Calculated properties

Ba$_{2}$PtPuO$_{6}$ in No. 12 was studied in r2SCAN+U, where its V/N equals 17 A^3/atom.
KNbSe$_{2}$ in No. 194 was studied in r2SCAN meta-GGA, where its V/N equals 23 A^3/atom. In experiments on it, the volume is 22.34 Å³/atom (diffraction).
Eu$_{3}$InO in No. 221 was studied in r2SCAN+rVV10, where its V/N equals 25 A^3/atom.
Within r2SCAN meta-GGA, ZrNi$_{4}$Zn$_{3}$ in No. 51 is found to have a V/N of 13 A^3/atom.
Within r2SCAN+rVV10, CsSnI$_{3}$ in No. 62 is found to have a V/N of 46 A^3/atom. When it is measured, the volume is 43.59 Å³/atom (300 K, diffraction).
C6H12N2O7P2 in P-1 was studied in r2SCAN+rVV10, where its V/N equals 9 A^3/atom. In the lab, it shows a volume of 9.36 Å³/atom (293 K, diffraction).
Ca$_{2}$NiIr$_{3}$As$_{4}$ in No. 115 was studied in r2SCAN meta-GGA, where its V/N equals 18 A^3/atom.
(NH4)2Mn(H2P2O7)2·2H2O in P-1 was studied in r2SCAN+U+rVV10, where its V/N equals 9 A^3/atom. Measurements on it find a volume of 9.83 Å³/atom (diffraction).
BaBi$_{2}$Al$_{4}$O$_{12}$ in No. 87 was studied in r2SCAN meta-GGA, where its V/N equals 12 A^3/atom.
Within r2SCAN meta-GGA, CaNbNi$_{10}$ in No. 47 is found to have a V/N of 13 A^3/atom.
Within r2SCAN+rVV10, SrSn2S4 in Pnma is found to have a V/N of 29 A^3/atom.
Within r2SCAN meta-GGA, MgTa$_{2}$Ru$_{3}$ in No. 123 is found to have a V/N of 16 A^3/atom.
BiScNbO$_{6}$ in No. 102 was studied in r2SCAN meta-GGA, where its V/N equals 13 A^3/atom.
Within r2SCAN meta-GGA, Cu$_{5}$ZnP in No. 123 is found to have a V/N of 13 A^3/atom.
Sc2WH6 in Fm-3m was studied in r2SCAN meta-GGA, where its V/N equals 9 A^3/atom.
Within r2SCAN+rVV10, RbAu$_{2}$P in No. 63 is found to have a V/N of 28 A^3/atom.